First-principles data

GGA-PBEsol predicts that PrNi2In [Pmma] has a mean atomic volume of 17.8 Å3/atom.
r²SCAN gives ordered In0.5Ga0.5P [P3m1, no. 156] (3 + 3 superlattice) a mean atomic volume of 22.9 Å3/atom.
PET-OMat-S (machine-learned potential) gives LiCuAl2Se2S2 [C2, no. 5] (1 + 1 superlattice) a Debye temperature from elastic constants of 333.2 K.
GGA-PBEsol predicts that ordered Hf0.5Zr0.5B2 [P6/mmm, no. 191] (1 + 1 superlattice) has a DOS within ~0.4 eV of EF of 0.100 states/eV per atom, a Voigt–Reuss–Hill shear modulus of 249.6 GPa, an E_Hill of 565.1 GPa, an elastic modulus C11 of 605.1 GPa, an elastic modulus C12 of 61.66 GPa and an elastic modulus C13 of 128.3 GPa. Experimentally, Hf0.5Zr0.5B2 (alloy, P6/mmm) has a Young's modulus of 528.2 GPa (98% dense, micro-indentation).
HSE12s gives a freestanding sheet of Te2Se (two layers, parallel, Te over Se) a theoretical band gap Eg of 0.56 eV.
GGA-PBEsol predicts that ZrNb2N [P4/nmm, no. 129] has a mean atomic volume of 15.0 Å3/atom.
mBEEF gives Ta2Co3Ru [R-3m] (remark: doubtful) a magnetic moment of 0.77 μ_B/atom.
HSE06 gives orthorhombic Ga2Se3 a mean atomic volume of 25.6 Å3/atom. When Ga2Se3 (Cc) is measured, the volume is 24.56 Å³/atom (diffraction).
r²SCAN predicts that PbTe [P63/mmc] has a lattice constant a of 4.544 Å, a c of 7.930 Å, a density ρ of 7.841 g/cc, a mean nearest-neighbour distance of 3.288 Å and a mean Pb–neighbor distance (6 nearest neighbors) of 3.288 Å. As measured, PbTe (Fm-3m) has a density of 8.16 g/cm³ (300 K).
vdW-DF-cx predicts that ZrCuSi [Pnma, no. 62] (remark: doubtful: it includes the strain energy of another functional's geometry) has a formation energy of -0.70 eV/atom.
HSE12s gives a freestanding sheet of ZnSnO3 (two layers, parallel, O over O) (remark: doubtful) a VBM depth below vacuum of 6.50 eV.
EAM (force field) gives Fe2Pt2NiAuCu2 [P-4m2, no. 115] (1 + 1 superlattice) a mean atomic volume of 12.6 Å3/atom.
GGA-PBEsol predicts that Ag2SnAs2 [P-3m1] has a mean atomic volume of 21.0 Å3/atom.
LDA gives IrPb2 [Fm-3m, no. 225] a theoretical band gap Eg of 0.00 eV.
r²SCAN gives CsRbCaMgSb2 [Pm, no. 6] (2 + 2 superlattice) (remark: doubtful) a reciprocal of the direction-averaged inverse hole effective mass of 0.890 m_e.
GGA-PBEsol predicts that Ni2Al3 [I4/mmm, no. 139] has a mean atomic volume of 12.5 Å3/atom.